Simulation summary

Formula  Symmetry  Case  Theory  Remark  Result  expt.
AgCd2GaS4  Pmn21  Ti substituting for Ga, 1 in 4  r2SCAN+rVV10  doubtful  calculated widest gap near the Fermi level 1.503 eV  undoped AgCd2GaS4 (Pmn21): band gap = 2.15 eV (300 K)
TaWN  P4/nmm  Zr incorporated on the Ta sublattice (Zr_{Ta}), 1 in 8  r2SCAN+SOC  -  substitution energy -1.26 eV  -
CaAg2Ga2  P4/nmm  (100) facet, 4.3 Å film  SevenNet-0 (machine-learned potential)  -  surface energy 0.67 J/m2  -
Sr5O4  I4/m  -  DFT (PBEsol)  -  volume 19.7 Å³/atom  -
ordered ScHf0.5Zr2Ti0.5  P4/mmm  neutral vacant Zr site (Vac_{Zr}), 32-atom cell  r2SCAN meta-GGA  -  density of states within about 0.4 eV of the Fermi level 1.380 states/eV per atom  -
K2HgCl4  C2/m  (010) facet, 6.2 Å film  HSE06 hybrid DFT  -  electron affinity 2.89 eV  -
MgVRu2  P4/mmm  neutral vacant Ru site (Va_{Ru}), 32-atom cell, from the pure elements  DFT (PBEsol)  -  formation energy 1.79 eV  -
MgAg2GeO4  I-4  -  MACE-MPA-0 (machine-learned potential)  -  volume 14.5 Å³/atom  -
Y2PtAl  P4/mmm  (110) facet, 5.0 Å film  r2SCAN+D3(BJ)+SOC  -  surface energy 1.43 J/m2  -
Ti3Ru2  P4/mmm  (110) facet, 4.3 Å film  r2SCAN meta-GGA  -  mean distance to the nearest neighbour 2.479 Å; distance between the film's outermost nuclei 2.127 Å; shortest distance between two atoms 2.407 Å  -
Sc3NiZn2  Cmmm  (100) facet, 11.6 Å film  N12  -  density of states within about 0.2 eV of the Fermi level 0.861 states/eV per atom  -
CoAu2Zn5  I4/mmm  (100) facet, 3.9 Å film  HSE06 hybrid DFT  -  density of states within about 0.2 eV of the Fermi level 0.297 states/eV per atom  -
RuCuAl  F-43m  Fe incorporated on the Ru sublattice (Fe_{Ru}), 1 in 8  N12  doubtful: the moment doesn't fit the electron count, so bands are partly filled on this k-mesh  net spin moment of the cell 1.439 μB; largest spin moment on one atom 2.247 μB  -
GaGeSb  R-3m  -  HSE12  -  calculated band gap 0.00 eV  -
ordered Ta0.75Nb0.25FeCoGa  P-43m  -  DFT (PBEsol)  -  density 11.34 g/cm³; mean distance to the nearest neighbour 2.535 Å; lattice constant a 5.860 Å; mean distance from Nb to its 8 nearest neighbours 2.539 Å; mean distance from Ta to its 8 nearest neighbours 2.537 Å  -
BaAgAuF12  Pmm2  -  PET-MAD-S 1.6+D3(BJ) (machine-learned potential)  -  formation energy -1.59 eV/atom  -
CaNbB4  -  (11-20) slab, about 8 Å thick, with Ba for the outermost Ca  r2SCAN meta-GGA  -  work function 2.32 eV  -
CrVP2O8F2  P-1  neutral vacant F site (Va_{F}), 28-atom cell  r2SCAN meta-GGA  -  net spin moment of the cell 7 μB; largest spin moment on one atom 2.486 μB  -
ScSbO4  P21/c  -  vdW-DF3-opt2  -  calculated band gap 2.03 eV  -
YFe4Ge2  -  (100) film, about 7 Å thick  BEEF-vdW  -  work function 4.67 eV  -
Hg3ZnTe4  R3m  (11-20) surface, 6.8 Å film  N12  doubtful: it includes the strain energy of another functional's geometry  surface energy 0.10 J/m2  -
AgIn4AlTe8  P-42m  Sb incorporated on the Te sublattice (Sb_{Te}) (next to 1 Ag and 2 In), 1 in 16  MVS  doubtful  net spin moment of the cell 0.333 μB; largest spin moment on one atom 0.122 μB  -
Ti3Rh2Pt2  C2/m  Zn incorporated on the Pt sublattice (Zn_{Pt}), 1 in 8  MACE-MPA-0 (machine-learned potential)  -  substitution energy 0.99 eV  -
ordered Ba2SeI0.5Br0.5  P2/m  neutral vacant I site (Vac_{I}), 32-atom cell, from the pure elements  rMS-RPBEl  doubtful: it includes the strain energy of another functional's geometry  formation energy 2.79 eV  -